First-principles data

FeGa4Al (I4/mcm, no. 140), uniaxial strain ∥ [110]: +1% / PBEsol / average DOS within approximately ±0.4 eV of the Fermi level: 0.603 states/eV per atom / spin polarization ratio near the Fermi energy: -15.18 % / maximum local spin moment: 0.472 μB / E(ε) − E(0): 0.520 meV per atom / uniaxial normal stress (compression negative): 1.186 GPa
MgGeSbAs (Ama2, no. 40), ordered C2 structure with 58% unlike-atom pairs / HSE06 / average DOS within approximately ±0.4 eV of the Fermi level: 0.151 states/eV per atom
Ru3Pt2PdNi6 (Pmm2, no. 25), lattice parameters set to Fe3Pt2PdNi6 values / r2SCAN / average DOS within approximately ±0.4 eV of the Fermi level: 1.491 states/eV per atom
USb2 (P4/nmm, no. 129) / PBEsol+SOC / average DOS within approximately ±0.4 eV of the Fermi level: 1.640 states/eV per atom / maximum local spin moment: 1.412 μB / magnitude of the largest atomic orbital magnetic moment: 2.453 μB; vs experiment: ordered moment = 1.9 μB (for U, at a low temperature, by neutron diffraction, on a single crystal)